Calculated properties

Mn-Ni-Al compound MnNiAl [#107]
functional: r2SCAN
maximum atomic magnetic moment μ_max: 3.64 μB
μ_0M: 0.00 T
absolute DOS spin polarization at E_F: 0.00 %
energy of the lowest non-ferromagnetic order relative to the ferromagnetic state: -8 meV per magnetic atom

MgV₃N₄ (magnesium vanadium nitride) [#194]
functional: r2SCAN
remark: the magnetic order is undecided
maximum atomic magnetic moment μ_max: 0.10 μB
μ_0M: 0.05 T
absolute DOS spin polarization at E_F: 29 %
energy of the lowest non-ferromagnetic order relative to the ferromagnetic state: 0.0 meV per magnetic atom

ZnCo₄S₅ (zinc cobalt sulfide) [#119]
functional: r2SCAN
maximum atomic magnetic moment μ_max: 2.21 μB
μ_0M: 0.00 T
energy of the lowest non-ferromagnetic order relative to the ferromagnetic state: -193 meV per magnetic atom

MnPd₄Te (manganese palladium telluride) [#139]
functional: r2SCAN
maximum atomic magnetic moment μ_max: 4.20 μB
μ_0M: 0.00 T
absolute DOS spin polarization at E_F: 0.00 %
energy of the lowest non-ferromagnetic order relative to the ferromagnetic state: -4 meV per magnetic atom

La₃FeAl₂O₉ (lanthanum iron aluminum oxide) [#165]
functional: r²SCAN+U
maximum atomic magnetic moment μ_max: 3.99 μB
μ_0M: 0.00 T
energy of the lowest non-ferromagnetic order relative to the ferromagnetic state: -6 meV per magnetic atom

Mn-Co-Ga compound Mn₂Co₄Ga [#166]
functional: r2SCAN
maximum atomic magnetic moment μ_max: 3.11 μB
μ_0M: 1.66 T
absolute DOS spin polarization at E_F: 5 %
energy of the lowest non-ferromagnetic order relative to the ferromagnetic state: 23 meV per magnetic atom

Y₂Ti₂Si₃ (yttrium titanium silicide) [#15]
functional: r2SCAN
maximum atomic magnetic moment μ_max: 1.09 μB
μ_0M: 0.14 T
absolute DOS spin polarization at E_F: 5 %

CoHf₂O₅ (cobalt hafnium oxide) [#36]
functional: r²SCAN+U
maximum atomic magnetic moment μ_max: 2.48 μB
μ_0M: 0.00 T
energy of the lowest non-ferromagnetic order relative to the ferromagnetic state: -6 meV per magnetic atom

KMn3Fe2O8(OH)3 [Cmc21]
functional: r²SCAN+U
maximum atomic magnetic moment μ_max: 3.98 μB
μ_0M: 0.00 T
energy of the lowest non-ferromagnetic order relative to the ferromagnetic state: -38 meV per magnetic atom

Cu₂Co₃O₅ (copper cobalt oxide) [#156]
functional: r2SCAN
maximum atomic magnetic moment μ_max: 2.16 μB
μ_0M: 0.00 T
energy of the lowest non-ferromagnetic order relative to the ferromagnetic state: -157 meV per magnetic atom

Y4MnN5 [Cmcm]
functional: r2SCAN
remark: the magnetic order is undecided
maximum atomic magnetic moment μ_max: 3.38 μB
μ_0M: 0.00 T

AgCrVO₄ (silver chromium vanadium oxide) [#59]
functional: r²SCAN+U
maximum atomic magnetic moment μ_max: 2.57 μB
μ_0M: 0.00 T
energy of the lowest non-ferromagnetic order relative to the ferromagnetic state: -10 meV per magnetic atom

Zn3NiS5 [P21]
functional: r²SCAN+rVV10
maximum atomic magnetic moment μ_max: 1.35 μB
μ_0M: 0.00 T
energy of the lowest non-ferromagnetic order relative to the ferromagnetic state: -107 meV per magnetic atom

CuBeO₂ (copper beryllium oxide) [#131]
functional: r²SCAN+U
maximum atomic magnetic moment μ_max: 0.65 μB
μ_0M: 0.00 T
energy of the lowest non-ferromagnetic order relative to the ferromagnetic state: -11 meV per magnetic atom

NiGa2ZrN4 [P-3m1]
functional: r2SCAN
maximum atomic magnetic moment μ_max: 1.31 μB
μ_0M: 0.02 T
absolute DOS spin polarization at E_F: 25 %

NaTlMgTiNbTe₅ [#6]
functional: r2SCAN
remark: the magnetic order is undecided
maximum atomic magnetic moment μ_max: 1.01 μB
μ_0M: 0.05 T
absolute DOS spin polarization at E_F: 69 %
energy of the lowest non-ferromagnetic order relative to the ferromagnetic state: 0.0 meV per magnetic atom

CuCrF₇ (copper chromium fluoride) [#12]
functional: r²SCAN+U+rVV10
maximum atomic magnetic moment μ_max: 1.56 μB
μ_0M: 0.00 T
energy of the lowest non-ferromagnetic order relative to the ferromagnetic state: -75.6 meV per magnetic atom

CoRu7 [P-6m2]
functional: r2SCAN
maximum atomic magnetic moment μ_max: 1.44 μB
μ_0M: 0.00 T
absolute DOS spin polarization at E_F: 0.00 %
energy of the lowest non-ferromagnetic order relative to the ferromagnetic state: -39 meV per magnetic atom

CoFeVO₅ (cobalt iron vanadium oxide) [#62]
functional: r2SCAN
maximum atomic magnetic moment μ_max: 3.82 μB
μ_0M: 0.00 T
energy of the lowest non-ferromagnetic order relative to the ferromagnetic state: -92 meV per magnetic atom

SrSc₂O₂ (strontium scandium oxide) [#129]
functional: r2SCAN
maximum atomic magnetic moment μ_max: 0.15 μB
μ_0M: 0.00 T
absolute DOS spin polarization at E_F: 0.00 %

Mn3InF9 [Cm]
functional: r²SCAN+U
maximum atomic magnetic moment μ_max: 4.09 μB
μ_0M: 0.00 T
energy of the lowest non-ferromagnetic order relative to the ferromagnetic state: -17.5 meV per magnetic atom

K₂NiO₃ (potassium nickel oxide) [#15]
functional: r2SCAN
maximum atomic magnetic moment μ_max: 1.10 μB
μ_0M: 0.00 T

CuCo₃O₄ (copper cobalt oxide) [#164]
functional: r²SCAN+U
maximum atomic magnetic moment μ_max: 2.62 μB
μ_0M: 0.28 T
absolute DOS spin polarization at E_F: 99 %
energy of the lowest non-ferromagnetic order relative to the ferromagnetic state: -4 meV per magnetic atom

Ba₂Sr₄V₃W₃O₁₈ [#148]
functional: r²SCANh
remark: the magnetic order is undecided
maximum atomic magnetic moment μ_max: 1.93 μB
μ_0M: 0.00 T

Ra4AcThMo2O12 [Pm]
functional: HSE06
maximum atomic magnetic moment μ_max: 0.65 μB
μ_0M: 0.00 T

cobalt(II) chromite spinel
functional: r2SCAN
maximum atomic magnetic moment μ_max: 2.42 μB
μ_0M: 0.49 T
energy of the lowest non-ferromagnetic order relative to the ferromagnetic state: -83 meV per magnetic atom
experiment: saturation moment per atom = 0.01143 μB (normal cubic spinel, single crystal, magnetometry)

La-Nd-Co compound LaNdCo₃ [#36]
functional: r2SCAN
remark: 4f moments left out
maximum atomic magnetic moment μ_max: 1.66 μB
μ_0M: 0.00 T
absolute DOS spin polarization at E_F: 0.00 %
energy of the lowest non-ferromagnetic order relative to the ferromagnetic state: -32 meV per magnetic atom

Fe-Pd-Sn compound Fe₂PdSn [#139]
functional: r2SCAN
maximum atomic magnetic moment μ_max: 2.99 μB
μ_0M: 1.10 T
absolute DOS spin polarization at E_F: 37 %
energy of the lowest non-ferromagnetic order relative to the ferromagnetic state: 42 meV per magnetic atom

NbFeNiAs [Cmcm]
functional: r²SCAN+rVV10
maximum atomic magnetic moment μ_max: 2.94 μB
absolute DOS spin polarization at E_F: 42 %

TiCN₂ [#166]
functional: r2SCAN
maximum atomic magnetic moment μ_max: 0.99 μB
μ_0M: 0.00 T
absolute DOS spin polarization at E_F: 0.00 %
energy of the lowest non-ferromagnetic order relative to the ferromagnetic state: -71 meV per magnetic atom

Na₂AgCr₂O₈ (sodium silver chromium oxide) [#2]
functional: r²SCAN+U
maximum atomic magnetic moment μ_max: 0.34 μB
μ_0M: 0.00 T
energy of the lowest non-ferromagnetic order relative to the ferromagnetic state: -44 meV per magnetic atom

FeNb₅O₁₄ (iron niobium oxide) [#12]
functional: r2SCAN
maximum atomic magnetic moment μ_max: 3.83 μB
μ_0M: 0.00 T
energy of the lowest non-ferromagnetic order relative to the ferromagnetic state: -121 meV per magnetic atom